Calculated properties

Calculations on Nb2O5 (Pbam) with PBE+D3(BJ) yield a cell volume per atom of 16.7 Å^3/atom. Experimentally, Nb2O5 (C2/c) has a volume of 11.91 Å³/atom (diffraction).

With PBE, we obtain for ZnTe (P6_3mc) a cell volume per atom of 29.8 Å^3/atom. When ZnTe (F-43m) is measured, the volume is 28.08 Å³/atom (diffraction).

With PBEsol, we obtain for WP (P-6m2) a cell volume per atom of 14.2 Å^3/atom. Measurements on WP (Pnma) find a volume of 14.39 Å³/atom (diffraction).

With PBEsol, we obtain for Ba4ZrTiSn2O12 (I4/mmm) (+2% biaxial strain in the (100) plane) a cell volume per atom of 14.3 Å^3/atom.